Calculated properties

| Crystal | Symmetry | System | Method | Remark | Result | experiment |
|---|---|---|---|---|---|---|
| rhombohedral BaNb2O6 | R3m | - | r²SCAN | - | magnetic moment 0.00 Bohr magnetons per atom | - |
| trigonal ScHfPS2 (10-13) | P3m1 | - | r²SCAN | may be polar | surface energy 0.69 J/m² | - |
| tetragonal ScZrN2 | P4/mmm | - | r²SCAN | - | average volume per atom 11.7 A^3/atom | - |
| orthorhombic Ti2MoC3 (001) | Immm | - | r²SCAN | - | WF 3.85 eV | - |
| Mg2ZnSb6 | I4122 | - | r²SCAN+rVV10 | - | bulk modulus K 36 GPa | - |
| cubic Ti2RuRh | Fm-3m | - | GGA-PBEsol | - | mass density 8.72 g/cm3; decomposition energy (negative if stable) 18 meV/atom; electronic DOS g(E_F) 0.85 per eV per atom | - |
| hexagonal ScSe | P63/mmc | - | GGA-PBEsol | - | average volume per atom 19.9 A^3/atom | ScSe (Fm-3m): volume = 20.09 Å³/atom (diffraction) |
| monoclinic KTl3Te2SeS | P21 | - | r²SCAN+rVV10 | - | average volume per atom 30.4 A^3/atom | - |
| monoclinic CeHf7O16 | P2 | temperature: 300 | Boltzmann equation in PET-OMat, on a structure that the potential relaxed and DFT didn't | - | relative coherence contribution to the lattice thermal conductivity at 300 K (BTE, machine-learned potential) 9.04 %; MLIP-BTE ratio of four-phonon to total scattering for heat-conducting modes at T = 300 K 3.6 %; phonon MFP at 50% of cumulative κ_L at 300 K from the Boltzmann transport equation with an MLIP 34.3 nm; κ_lat (a axis, 300 K, MLIP-BTE) 7.10 W/(m K); phononic thermal conductivity κ_ph parallel to the crystallographic b axis at 300 K from the BTE with a machine learning potential (MLP) 3.93 W/(m K); κ_L along c at 300 K (MLIP-BTE) 7.70 W/(m K) | - |
| Si3B4O12 | C2 | - | HSE | - | theoretical VBM–CBM gap 8.13 eV | - |
| WBe2 | Fd-3m | - | r²SCAN | - | average volume per atom 10.4 A^3/atom | - |
| cubic Zn3WN4 | P-43m | - | r²SCAN | - | average volume per atom 12.1 A^3/atom | - |
| tetragonal ScMnPd2 (101) | P4/mmm | - | r²SCAN | - | surface energy 1.56 J/m² | - |
| tetragonal Ag2CuTaTe4 | P-42m | - | HSE | - | theoretical smallest direct gap 2.26 eV | - |
| rhombohedral Mg2BeC | R3m | - | r²SCAN | - | magnetic moment 0.00 Bohr magnetons per atom | - |
| monoclinic Rb2NaBiF6 | P21/c | compare: mixture | PBEsol against the same mixture relaxed again | - | energy above the competing phase assemblage at the GGA-PBEsol level 7 meV/atom | - |
| orthorhombic LiAlSi5 (112) | Cmc21 | - | r²SCAN | - | surface energy 0.96 J/m² | - |
| monoclinic MoB2O6 | C2 | - | HSE | - | average volume per atom 16.6 A^3/atom | - |
| orthorhombic AgTiO(AsO4) | Pna21 | - | r²SCAN+rVV10 | - | mass density 4.78 g/cm3; decomposition energy (negative if stable) 20 meV/atom; cohesive energy of the solid 5.07 eV atom⁻¹ | - |
| hexagonal Cu3In2GaO6 | P63/mcm | temperature: 300, grain: 50, mass of: Ga, mass: 114.8 | Boltzmann equation in r²SCAN+U, with Ga's mass set to 114.8 | - | relative coherence contribution to the lattice thermal conductivity at 300 K (BTE, r2SCAN+U, mass of one element modified) 3.22 %; four-phonon scattering fraction for heat-carrying phonons at 300 K (BTE, r2SCAN+U, one element's mass changed) 16.1 %; phonon MFP at 50% κ_L accumulation at 300 K from the r2SCAN+U BTE with the atomic mass of one element modified 130.0 nm; κ_L along a at 300 K (r2SCAN+U BTE, one element's mass changed) 16.71 W/(m K); b-axis κ_L at 300 K (r2SCAN+U, phonon BTE, one element's mass altered) 16.71 W/(m K); c-axis lattice thermal conductivity at 300 K from the Boltzmann transport equation in r2SCAN+U with the atomic mass of one element modified 14.60 W/(m K) | - |
| orthorhombic Ta3Re | Immm | spin-orbit: if heavy | the Boltzmann equation for a metal (r²SCAN, scaled by Ziman's formula, with PBEsol's spin-orbit correction) | - | phonon-limited electrical resistivity at 77 K from the Ziman formula 1.69 micro-ohm cm | - |
| HfRu2Ir2Ga3 | I-42d | - | r²SCAN+rVV10, with independent particles | - | extinction coefficient κ of the film at a wavelength of 193 nm 2.30; index of refraction of the film at 193 nm 2.33; layer thickness d (OD = 3, λ = 193 nm) 45 nm | - |
| shcherbinaite (V2O5) | - | - | r²SCAN+rVV10 | - | average volume per atom 12.3 A^3/atom | volume = 12.80 Å³/atom (292 K, diffraction) |
| Hf6O2N | P-31m | - | r²SCAN | - | average volume per atom 15.3 A^3/atom | - |